GeSiN2O [P1], P1 order with 52% unlike pairs by SevenNet-0 (machine-learned potential) → formation energy -1.11 eV per atom
AlMoPt2 intermetallic [Pmm2] by MACE-MPA-0 (machine-learned potential) → formation energy -0.56 eV per atom
MoW3Se4Te4 [P3m1] by rev-vdW-DF2 → formation energy -0.31 eV per atom
MgLiP [P-62m] by WC (remark: doubtful: it includes the strain energy of another functional's geometry) → formation energy -0.72 eV per atom
Al3In2NSb4 [R3m] by DFT (PBEsol) → formation energy 0.07 eV per atom
magnesium metaniobate (MgNb2O6) [Cmmm] by DFT-LDA (remark: doubtful: it includes the strain energy of another functional's geometry) → formation energy -3.16 eV per atom [lab value: MgNb2O6 (Pbcn): formation enthalpy = -2576 kJ/mol (powder, DSC heat of reaction of MgO with Nb2O5)]
calcium nitride fluoride (Ca2NF) [P-3m1] by SevenNet-0+D3(BJ) (machine-learned potential) → formation energy -2.12 eV per atom
tantalum vanadium selenide (Ta3VSe8), two-dimensional (2D) nanosheet by MACE-MPA-0 (machine-learned potential) → formation energy -0.78 eV per atom
W2S3Se [P-3m1] by rev-vdW-DF2 → formation energy -0.87 eV per atom
cubic germanium(II) sulfide [Fm-3m] by DFT (PBE) (remark: doubtful: it includes the strain energy of another functional's geometry) → formation energy -0.23 eV per atom [lab value: GeS (orthorhombic, Pnma): formation enthalpy = -69 kJ/mol, or -0.358 eV/atom]
strontium zirconium tin oxide (Sr2ZrSnO6) [P4/mmm] by r2SCAN meta-GGA (remark: doubtful: it includes the strain energy of another functional's geometry) → formation energy -3.07 eV per atom
hafnium titanium silicide (HfTi7Si8) [Cm] by r2SCAN meta-GGA → formation energy -0.80 eV per atom
iron niobium selenide (FeNbSe4) [P2/m] by rev-vdW-DF2 → formation energy -0.53 eV per atom
W2SO9 [Cmmm] by DFT (PBEsol) (remark: doubtful: it includes the strain energy of another functional's geometry) → formation energy -1.50 eV per atom
wurtzite SiGe by RPBE → formation energy 0.06 eV per atom
hafnium zirconium nitride (Hf3ZrN4) [Cmmm] by DFT (PBEsol) → formation energy -1.89 eV per atom